Simulation summary

Crystal & System & Method & Result & experiment \\
\hline
cubic perovskite PbSnO₃ & pressurized to 5 GPa & rVV10 & Poisson's ratio (Voigt–Reuss–Hill average) 0.281; polycrystalline longitudinal sound velocity 5.679 km/s; polycrystalline transverse sound velocity 3.133 km/s; elastic Debye temperature θD 434.2 K & - \\
B1 PbS & - & RPBE & Poisson's ratio (Voigt–Reuss–Hill average) 0.251; polycrystalline longitudinal sound velocity 3.467 km/s; polycrystalline transverse sound velocity 2.000 km/s; elastic Debye temperature θD 217.1 K & Poisson's ratio = 0.267 (isotropic-solid value), longitudinal speed of sound = 3460 m/s (NaCl type), transverse speed of sound = 1900 m/s, or 1.9 km/s (300 K, ultrasonic pulse-echo), Debye temperature = 227 K (200 K, calorimetric) \\
Si & - & LDA & Poisson's ratio (Voigt–Reuss–Hill average) 0.235; empirically predicted hardness HV 9.380 GPa; polycrystalline longitudinal sound velocity 8.717 km/s; polycrystalline transverse sound velocity 5.129 km/s; elastic Debye temperature θD 626.1 K & Poisson's ratio = 0.22 (polycrystal, polysilicon), Knoop hardness = 1150 kgf/mm² (diamond, 300 K), longitudinal speed of sound = 8.47 km/s, transverse speed of sound = 5.344 km/s (cubic, 0 K), Debye temperature = 625 K (diamond, mean value) \\
cubic BaZrO₃ & - & PBEsol & Poisson's ratio (Voigt–Reuss–Hill average) 0.242; polycrystalline longitudinal sound velocity 6.916 km/s; polycrystalline transverse sound velocity 4.035 km/s; elastic Debye temperature θD 541.4 K & Poisson's ratio = 0.31, Debye temperature = 544 K (from elastic constants, ultrasonic pulse echo) \\